PBE gives a (1 1 0) slab of TiMo₄ (space group I4/m, no. 87) (5.0 Å film) a surface energy γ of 3.1 J m-2. PBE gives a (1 1 0) slab of chalcopyrite copper gallium diselenide (5.9 Å film) (remark: doubtful: it includes the strain energy of another functional's geometry) a surface energy γ of 0.3 J m-2. PBEsol gives a (1 0 0) slab of NaAlGe (space group P4/nmm, no. 129) (10.5 Å film) a WF of 3.5 eV. LDA predicts that an aluminum dopant on a mercury site (Al_Hg) in defect chalcopyrite mercury thiogallate (space group I4̄, no. 82) (1 in 5) (remark: doubtful: it includes the strain energy of another functional's geometry) has a substitution energy of -0.8 eV. PBEsol predicts that a neutral hafnium monovacancy (V_Hf) in rock-salt hafnium nitride (space group Fm3̄m, no. 225) (32-atom cell) has a mean outward displacement of first-shell atoms from the defect site of 0.052 Å and a greatest distance moved by any host atom of 0.052 Å. PBE predicts that a gallium dopant on a tin site (Ga_Sn) in SnGe₆Si (space group P3m1, no. 156) (1 in 4) (remark: doubtful: it includes the strain energy of another functional's geometry) has a substitution energy of -0.4 eV. PBEsol predicts that a (112̄0) slab of Al₂PAs (space group R3m, no. 160) (3.9 Å film) has an ionisation energy of 5.8 eV. r2SCAN+rVV10 predicts that a (0 1 0) slab of LiPbOI (space group C2/m, no. 12) (10.1 Å film) (remark: doubtful: it includes the strain energy of another functional's geometry) has a surface energy γ of 0.3 J m-2. PBE gives a (1 1 0) slab of indium antimonide (9.4 Å film) an ionisation energy of 4.6 eV. As measured, the (110) surface of InSb (F-43m) has an ionisation energy of 4.77 eV (single crystal, (110) face, 300 K, p-type, 5e14 cm-3, photoelectric emission). PBE gives neutral aluminum on the ruthenium site (Al_Ru) in RuAl₂ (space group I4/mmm, no. 139) (27-atom cell, Al-rich) (remark: doubtful: it includes the strain energy of another functional's geometry) a ΔEf of 0.7 eV. r2SCAN+rVV10 gives a (001) surface slab of magnesium oxide (about 8 Å thick, with Zn for the outermost Mg) a calculated E_gap of 1.9 eV. r2SCAN predicts that a titanium dopant on a tantalum site (Ti_Ta) (site 2 of 2) in ZrTa₄C₅ (space group C2/m, no. 12) (1 in 12) has a substitution energy of -0.9 eV. HSE06 gives the (100) surface of In3PAs2 (space group I-4m2) (8.5 Å film) a calculated E_gap of 1.6 eV. Experimentally, bulk In3PAs2 (alloy, F-43m) has a band gap of 0.7 eV (0 K, transmission edge and photoluminescence). rVV10 predicts that V₂MoO₈ (space group Cm, no. 8) has an average interlayer spacing of 4.225 Å. PBEsol predicts that a (101̄0) slab of wurtzite aluminum phosphide (16.7 Å film) has an electron affinity χ of 4.0 eV. WC gives neutral tungsten on the ruthenium site (W_Ru) (site 2 of 2) in WMoRu₆ (space group P6̄m2, no. 187) (24-atom cell) a density of states N(E) averaged over approximately EF ± 0.4 eV of 0.886 states/eV per atom. r2SCAN predicts that Ga substituting for Ge in SiGe2N4 (space group I-42d) (1 in 8) has a substitution energy of 0.6 eV. PBE gives SrHfO3 (space group Imma) a formation energy per atom of -3.4 eV per atom. Measurements on SrHfO3 (Pnma) find a formation enthalpy of -1784 kJ/mol, or -3.697 eV/atom (298 K, Kubaschewski's thermochemical tables). PBE predicts that a (110) surface slab of gallium arsenide (about 10 Å thick, with Sb for the outermost As) has a mean nearest-neighbor separation of 2.496 Å, a vertical height h between the lowest and highest atoms of 9.093 Å and a shortest interatomic distance between a substituted site and the remainder of the film of 2.602 Å. HSE06 gives a (112̄0) slab of YScAlN₃ (space group P3m1, no. 156) (9.5 Å film) a calculated E_gap of 2.0 eV. PBE+rVV10L gives a (0 0 1) slab of rock-salt scandium antimonide (space group Fm3̄m, no. 225) (17.6 Å film) a WF of 4.4 eV. PBEsol+D3(BJ) gives a 2D sheet of orthorhombic arsenic (1 layer) an ionisation energy of 4.1 eV. MACE-MPA-0 (machine-learned potential) gives a (1 0 0) slab of PtCu₃ (space group P2/m, no. 10) (4.2 Å film) a surface energy γ of 1.6 J m-2. PBE gives VMoN₂ (space group P3̄m1, no. 164) a density of states N(E) averaged over approximately EF ± 0.4 eV of 0.475 states/eV per atom.